First-principles data

formula & space group & theory & result & lab value \\
\hline
CdIn$_2$SeS$_3$ & Imm2 & hybrid DFT (HSE06) & calculated direct gap E$_g$^dir 1.77 eV; calculated band gap including spin-orbit coupling 1.72 eV & - \\
InGeTe$_3$ & P$\bar{3}$1m & hybrid DFT (HSE06) & calculated direct gap E$_g$^dir 1.30 eV; calculated band gap including spin-orbit coupling 0.77 eV & - \\
BaAuO$_2$ & C2/m & DFT (r2SCAN) & calculated direct gap E$_g$^dir 1.79 eV & - \\
Sr2NbMoO6 & C2/m & r2SCAN+rVV10 & calculated direct gap E$_g$^dir 0.90 eV & - \\
CuNbO$_3$ & C2/m & hybrid DFT (HSE06) & calculated direct gap E$_g$^dir 2.04 eV & smallest direct gap = 2.09 eV (powder, diffuse reflectance) \\
orthorhombic potassium sulfocyanide & - & hybrid DFT (HSE06) & calculated direct gap E$_g$^dir 5.35 eV & - \\
Hg2W2O7 & P2/c & hybrid DFT (HSE06) & calculated direct gap E$_g$^dir 3.61 eV & - \\
YBiO$_3$ & R3c & hybrid DFT (HSE06) & calculated direct gap E$_g$^dir 4.52 eV & YBiO3 (defective fluorite-type cubic, Fm-3m): smallest direct gap = 3.6 eV (film, spectroscopic ellipsometry and optical transmission) \\
CuGePS & R3m & hybrid DFT (HSE06) & calculated direct gap E$_g$^dir 0.70 eV; calculated band gap including spin-orbit coupling 0.63 eV & - \\
SrCd$_2$As$_2$ & P$\bar{3}$m1 & hybrid DFT (HSE06) & calculated direct gap E$_g$^dir 0.93 eV & - \\
magnesium hafnate (MgHfO$_3$) & R$\bar{3}$ & hybrid DFT (HSE06) & calculated direct gap E$_g$^dir 6.78 eV & - \\
MgZnTeSe & I2$_1$2$_1$2$_1$ & hybrid DFT (HSE06) & calculated direct gap E$_g$^dir 2.43 eV; calculated band gap including spin-orbit coupling 2.18 eV & - \\
FeZrCl$_6$ & P$\bar{3}$1c & hybrid DFT (HSE06) & calculated direct gap E$_g$^dir 3.24 eV & - \\
Sr3Ga2O6 & P21/c & HSEsol & calculated direct gap E$_g$^dir 4.56 eV; theoretical density 4.50 g/cc; formation energy with respect to competing phases 49 meV atom⁻¹ & - \\
RbCuZrTe3 & P21/m & hybrid DFT (HSE06) & calculated direct gap E$_g$^dir 0.55 eV & - \\
KLiTe & P4/nmm & hybrid DFT (HSE06) & calculated direct gap E$_g$^dir 3.37 eV & - \\
Mg$_2$GeSiN$_4$ & Pc & hybrid DFT (HSE06) & calculated direct gap E$_g$^dir 5.09 eV & - \\
wurtzite gallium monoarsenide & - & hybrid DFT (HSE06) & calculated direct gap E$_g$^dir 1.43 eV; calculated band gap including spin-orbit coupling 1.30 eV & GaAs (F-43m): band gap = 1.42 eV (300 K); GaAs (zincblende, F-43m): band gap = 1.4 eV \\
TiSn(BO3)2 & R3 & DFT (r2SCAN) & calculated direct gap E$_g$^dir 2.69 eV & - \\
GaV3O8 & Cm & hybrid DFT (HSE06) & calculated direct gap E$_g$^dir 2.24 eV; theoretical density 4.28 g/cc; formation energy with respect to competing phases 30 meV atom⁻¹ & - \\
silver metasilicate (Ag$_2$SiO$_3$) & P2$_1$2$_1$2$_1$ & hybrid DFT (HSE06) & calculated direct gap E$_g$^dir 2.03 eV & - \\
Be2PbGeP4 & I-4 & DFT (r2SCAN) & calculated direct gap E$_g$^dir 0.84 eV & - \\
potassium tetrafluoromanganate(III) (KMnF$_4$) & P2$_1$/c & hybrid DFT (HSE06) & calculated direct gap E$_g$^dir 4.02 eV & - \\
Cu$_2$AlBS$_4$ & I$\bar{4}$ & hybrid DFT (HSE06) & calculated direct gap E$_g$^dir 3.02 eV; theoretical density 3.72 g/cc; formation energy with respect to competing phases 12 meV atom⁻¹ & - \\
Sr2GaSbO6 & I4/m & hybrid DFT (HSE06) & calculated direct gap E$_g$^dir 3.32 eV; calculated band gap including spin-orbit coupling 3.31 eV; theoretical density 6.32 g/cc; formation energy with respect to competing phases 13 meV atom⁻¹ & band gap = 3.83 eV (B-site ordered tetragonal double perovskite, powder, 300 K, diffuse reflectance), density = 6.22 g/cm³ (tetragonal) \\
CuMg$_3$O$_4$ & I4/mmm & hybrid DFT (HSE06) & calculated direct gap E$_g$^dir 1.88 eV & - \\
RbHgI$_3$ & P2$_1$/c & hybrid DFT (HSE06) & calculated direct gap E$_g$^dir 3.08 eV & - \\
BaSnO$_2$ & P2$_1$/c & r2SCANh & calculated direct gap E$_g$^dir 2.31 eV; calculated band gap including spin-orbit coupling 2.30 eV; theoretical density 6.07 g/cc; formation energy with respect to competing phases 99 meV atom⁻¹ & - \\
silver thioaluminate (AgAlS$_2$) & P3m1 & hybrid DFT (HSE06) & calculated direct gap E$_g$^dir 2.94 eV & AgAlS2 (chalcopyrite, I-42d): band gap = 3.13 eV \\
Cs2Bi4Se7 & P21/m & hybrid DFT (HSE06) & calculated direct gap E$_g$^dir 1.25 eV; calculated band gap including spin-orbit coupling 0.67 eV & - \\
Ag2MgGaF7 & Imma & hybrid DFT (HSE06) & calculated direct gap E$_g$^dir 3.86 eV & - \\
NaGdHgF$_6$ & P3 & hybrid DFT (HSE06) & calculated direct gap E$_g$^dir 5.58 eV; calculated band gap including spin-orbit coupling 5.18 eV & - \\